DFT-PBE run on Sc₃Al₂BN₆ (space group P3m1), on the lattice of Ga3Al2BN6 finished: CBM effective mass = 1.04 mₑ
r²SCAN+rVV10 run on WPBr (space group P6̄m2) finished: N(E) within ~0.2 eV of E_F = 0.831 states/eV per atom
PET-MAD-S 1.6 (machine-learned potential) run on Hg2SSe (space group P3m1), -2.4% biaxial strain in the (0001) plane finished: cell volume per atom = 27.2 Å3/atom
DFT-PBE run on KBiHf₂O₆ (space group C2/m) finished: harmonic mean of the directional hole effective masses = 0.717 mₑ, G_VRH = 34.50 GPa, polycrystalline Young's modulus (Hill) = 90.48 GPa, Poisson's ratio ν_H in the Hill approximation = 0.311, isotropic aggregate V_P = 4.486 km/s
DFT-PBEsol run on Ta₂NiO₅, 2D sheet finished: mean nearest-neighbour distance = 1.912 Å, height difference Δz between the highest and lowest atoms = 4.048 Å, a-axis lattice constant = 3.068 Å, b lattice parameter = 12.04 Å, first-shell ⟨d⟩ at the O site = 2.089 Å
PET-OMAD-S (machine-learned potential) run on ordered Sn₀.₃Si₀.₇ (space group R3m), +2% uniaxial strain along [11-20] finished: E_strain = 2.380 meV/atom, uniaxial stress (tension positive) = 1.630 GPa
DFT-PBE run on alpha-silicon nitride (remark: without LO-TO splitting) finished: highest optical phonon frequency at Γ = 998 cm⁻¹ [lab value: highest zone-centre phonon = 1034 cm⁻¹ (powder, Raman spectroscopy at room temperature)]
DFT-PBEsol run on CoMnTe2 (space group P-3m1) (remark: doubtful) finished: E_form = -0.07 eV/atom
AM05 run on ordered Hf₀.₂₅Ti₀.₇₅O₂ (space group Immm), +0.75% biaxial strain in the (001) plane finished: calculated smallest valence-to-conduction band gap at the same k-point = 2.075 eV
WC run on CdI2-type magnesium bromide (space group P3̄m1) finished: calculated electronic band gap = 4.26 eV [lab value: band gap = 8.2 eV]
MACE-MPA-0 (machine-learned potential) run on Ba₅Si₃ (space group I4/mcm) finished: incompressibility = 27 GPa
PET-MAD-S 1.6 (machine-learned potential) run on δ-niobium nitride finished: G_VRH = 74.43 GPa, polycrystalline Young's modulus (Hill) = 203.2 GPa, energy relative to the I41md phase = 206.8 meV/atom [lab value: shear modulus = 165 GPa (Voigt average of elastic constants measured by neutron scattering), Young's modulus = 360 GPa (cubic, 298 K)]
DFT-PBE run on PtNi₂Cu (space group P6̄m2) finished: N(E) within ~0.2 eV of E_F = 1.419 states/eV per atom, average Fermi velocity = 2.461 10⁵ m/s, spin polarization near E_F = -68.70 %, largest atomic spin magnetic moment = 0.590 μB, direction-averaged ω_p = 5.741 eV, free-carrier plasma energy in the ab plane = 6.219 eV
RPBE run on La₂FeVS₆ (space group Fm3̄m) finished: N(E) within ~0.2 eV of E_F = 0.890 states/eV per atom, spin polarization near E_F = 14.42 %, largest atomic spin magnetic moment = 2.156 μB
TASK run on GaB₂N₂P (space group P3m1), at 5 GPa finished: calculated smallest valence-to-conduction band gap at the same k-point = 1.817 eV
DFT-PBEsol run on RbYOS (space group Pmm2) finished: CBM effective mass = 0.45 mₑ